Calculated properties

[HSE12s] LiSc2NbO6 in R3, rhombohedral: calculated direct band gap = 5.804 eV
[HSE06 hybrid DFT] InGaN2 in R3m, +1% biaxial strain in the (0001) plane: calculated direct band gap = 1.223 eV; vs measured: In0.5Ga0.5N (alloy, wurtzite, P63mc): band gap 1.75 eV (film, 295 K, optical absorption)
[DD-RSH-CAM] ordered RbNaS0.5Te0.5 in P4mm, tetragonal, using the Cs2Na2STe cell parameters: calculated direct band gap = 3.316 eV
[revM11] ordered Cs0.5Rb0.5LaO2 in P-6m2, hexagonal, -1.5% biaxial strain parallel to (0001): calculated direct band gap = 9.739 eV
[PBEsol0+SOC] fergusonite LuNbO4 in C2/c, monoclinic, -1% biaxial strain parallel to (001): calculated direct band gap = 6.112 eV, elastic strain energy = 1.957 meV/atom, ⟨σ∥⟩ (tension positive) = -2.759 GPa
[r2SCAN meta-GGA] BaAg2TiF8 in P2/m, monoclinic, +0.75% biaxial strain parallel to (100): calculated direct band gap = 2.324 eV
[HSE06+D3] 1T-PtS2 in P-3m1, trigonal, +3% biaxial strain in (10-10), no Poisson relaxation: calculated direct band gap = 1.726 eV
[HSE06 hybrid DFT] ordered Sn0.125Ge0.25Si0.625 in P-42m, tetragonal, under uniaxial strain of +1% in the [001] direction: calculated direct band gap = 0.774 eV
[DD-r²SCANH] Rb2AgAsF6 in Fm-3m, cubic: calculated direct band gap = 6.588 eV
[PBE0] RbAsH2 in Imm2, orthorhombic: calculated direct band gap = 3.064 eV
[GW (G0W0 from PBEsol)] half-Heusler ZrPdSn, +2% biaxial strain in (111), no Poisson relaxation: calculated direct band gap = 1.457 eV
[r²SCAN+rVV10] SnPb3F4Br4 in Cm, monoclinic, under uniaxial strain of -1.6% in the [010] direction (remark: doubtful: the cells may differ in a second way, such as a distortion that only some of them made, so their differences needn't come from the stated change): calculated direct band gap = 2.764 eV